Task: estimate the PBEsol result for AgAlSiO4 (I-4) (remark: doubtful).
Answer: hole effective mass mh* harmonically averaged over directions 4.223 m_0

Q: What does mBEEF give for V3Mn6Zn2Cd (Cmmm) (remark: doubtful)?
A: The net spin moment is 1.17 Bohr magnetons per atom.

Task: estimate the r2SCAN result for beta-NaFeO2-type zinc germanium nitride.
Answer: enthalpy of formation -0.33 eV/atom

Q: What does PBEsol+SOC give for LuFeO3 (R-3c)?
A: The density of states N(E) averaged over approximately EF ± 0.4 eV is 0.666 states/eV per atom, the maximum spin magnetic moment on a single atom is 2.945 μB and the max. abs. orbital moment on a single atom is 0.067 μB.
Measurements on LuFeO3 (P63cm) find an ordered moment of 2.84 μB (for Fe, at 6 K, by neutron diffraction, on a bulk sol-gel sample).

Task: estimate the r2SCAN result for Sc5InN6 (P2/m) (remark: without LO-TO splitting).
Answer: ω_max(Γ) 653 cm-1

Task: estimate the PBEsol result for TiNbGeC (P-6m2).
Answer: bulk resistivity at room temperature 28.4 uOhm cm

Task: estimate the HISS result for Sc5Al2N7 (R-3m) (+1.5% biaxial strain in (0001), no Poisson relaxation).
Answer: computed VBM–CBM gap 1.91 eV

Task: estimate the LDA+SOC result for BaNa2Mg (Fm-3m) (lattice parameters set to BaCa2Mg values).
Answer: density of states N(E) averaged over approximately EF ± 0.2 eV 0.949 states/eV per atom and average electron speed at the Fermi level 3.393 10⁵ m/s

Task: estimate the SevenNet-0 (machine-learned potential) result for NaBaAgGeSe4 (I-4) (lattice parameters set to NaBaAgSnSe4 values).
Answer: lowest optical phonon frequency at Γ (imaginary shown as negative) 29.16 cm-1

Q: What does HSE06 give for Sn2SiC3 (Imm2)?
A: The computed VBM–CBM gap is 1.92 eV.

Q: What does HSE06 give for Mg2Cd2S3Se (R3m)?
A: The lowest optical phonon frequency at Γ (imaginary shown as negative) is 33.47 cm-1.

Q: What does PET-OMat-S (machine-learned potential) give for HgMn3SeTe3 (P3m1) (remark: not the ground state)?
A: The lowest optical phonon frequency at Γ (imaginary shown as negative) is 21.99 cm-1.